| Compound | Symmetry | Case | Method | Remark | Result | measured |
|---|---|---|---|---|---|---|
| dhcp Ag | - | - | DFT (PBEsol) | without LO-TO splitting | highest zone-center phonon 180 cm⁻¹ | - |
| Pd | Fm-3m | - | DFT (PBE) | - | volume 15.4 Å³ per atom | volume 14.75 Å³/atom (diffraction) |
| ordered Sn0.5Ge0.5O2 | Pmn21, #31 | +4.5% uniaxial strain along [100], other dimensions held | DFT (PBEsol) | doubtful | energy relative to the unstrained cell 25.10 meV/atom | - |
| SnSi5Ge6 | P-4m2 | +3.38% shear strain between [110] and [001] | GFN1-xTB (tight binding) | - | energy relative to the unstrained cell 3.458 meV/atom; shear stress 1.379 GPa | - |
| W2CrTi3N6 | P-6, #174 | - | DFT (PBEsol) | - | volume 10.0 Å³ per atom | - |
| SrCuOS | Pm | -3% uniaxial strain along [100] | r2SCAN meta-GGA | - | density of states within about 0.2 eV of the Fermi level 0.302 states/eV per atom | - |
| TaTiO4 | I-4m2, #119 | +3% uniaxial strain along [100] | SevenNet-0 (machine-learned potential) | - | energy relative to the unstrained cell 4.958 meV/atom; uniaxial stress, positive in tension 5.088 GPa | - |
| L10 AgAu | - | -3% uniaxial strain along [100] | DFT (PBE) | - | volume 17.7 Å³ per atom | - |